Simulation summary

formula; space group; system; theory; remark; result; experimental value
B2 CoGa; Pm-3m; +2% biaxial strain in the (111) plane; r²SCAN; -; "mean density of states in a window of roughly ±0.2 eV centred on E_F 0.657 states/eV per atom; average Fermi velocity 2.535 10⁵ m/s; elastic strain energy 11.38 meV per atom; ⟨σ_∥⟩ (tension positive) 7.616 GPa"; -
NbTi3C4; Cmmm; -; r²SCAN; -; mean density of states in a window of roughly ±0.2 eV centred on E_F 0.230 states/eV per atom; -
GePb3; I-42d, tetragonal; -; GGA-PBEsol; -; mean density of states in a window of roughly ±0.2 eV centred on E_F 0.231 states/eV per atom; -
HgP2; P-3m1; -; LDA; doubtful: it relaxed to a cell whose proportions differ from the given one's by over 8%; "mean density of states in a window of roughly ±0.2 eV centred on E_F 0.180 states/eV per atom; average Fermi velocity 6.667 10⁵ m/s; Voigt–Reuss–Hill shear modulus 12.33 GPa; Young's modulus (Voigt–Reuss–Hill average) 33.13 GPa; second-order elastic constant C11 121.4 GPa; second-order elastic constant C12 28.65 GPa"; -
TiAgAu intermetallic; I4mm, tetragonal; -; PBEsol+SOC; -; "mean density of states in a window of roughly ±0.2 eV centred on E_F 0.611 states/eV per atom; largest single-site spin moment (m_max) 0.281 μ_B; max. abs. orbital moment on a single atom 0.028 μ_B"; -
vanadium oxide (VO); R-3m, rhombohedral; -; GGA-PBEsol; -; "mean density of states in a window of roughly ±0.2 eV centred on E_F 0.692 states/eV per atom; average Fermi velocity 4.649 10⁵ m/s"; -
L12 TiPt3; -; -; HSE06; doubtful; mean density of states in a window of roughly ±0.2 eV centred on E_F 0.214 states/eV per atom; -
ZrTiNi2Ge4; P4mm; at 5 GPa; MS0; -; mean density of states in a window of roughly ±0.2 eV centred on E_F 0.633 states/eV per atom; -
ruthenium boride (RuB2); Pmmn, orthorhombic; applied [001]–[100] shear of +0.75%; HSE06; -; "mean density of states in a window of roughly ±0.2 eV centred on E_F 0.119 states/eV per atom; elastic strain energy 0.186 meV per atom; shearing stress 0.900 GPa"; -
Y2AsBi; P4/nmm, tetragonal; -; rMS-RPBEl; -; mean density of states in a window of roughly ±0.2 eV centred on E_F 0.208 states/eV per atom; -
Si5C; I-4m2, tetragonal; external pressure of 5 GPa; PBEsol+D3(BJ); -; mean density of states in a window of roughly ±0.2 eV centred on E_F 0.064 states/eV per atom; -
Sc6RuP2; P-62m; -; r²SCAN+D3(BJ)-ATM; -; mean density of states in a window of roughly ±0.2 eV centred on E_F 1.116 states/eV per atom; -
cobalt palladium germanide (CoPdGe4); R-3m, rhombohedral; -; r²SCAN; -; mean density of states in a window of roughly ±0.2 eV centred on E_F 0.318 states/eV per atom; -
YCo4Ga intermetallic; F-43m, cubic; -3% [001] uniaxial strain, lateral dimensions fixed; AM05; -; "mean density of states in a window of roughly ±0.2 eV centred on E_F 1.422 states/eV per atom; spin polarisation in the vicinity of the Fermi level -61.06 %; largest single-site spin moment (m_max) 1.167 μ_B"; unstrained YCo4Ga (alloy, P6/mmm): ordered moment 0.7 μB (for Co, 2 K, powder neutron diffraction)
lanthanum oxide (La4O); Pm-3m, cubic; -; GGA-PBEsol; -; mean density of states in a window of roughly ±0.2 eV centred on E_F 1.059 states/eV per atom; -
Ti2WPt intermetallic; Fm-3m, cubic; -; GGA-PBEsol; doubtful; mean density of states in a window of roughly ±0.2 eV centred on E_F 0.298 states/eV per atom; -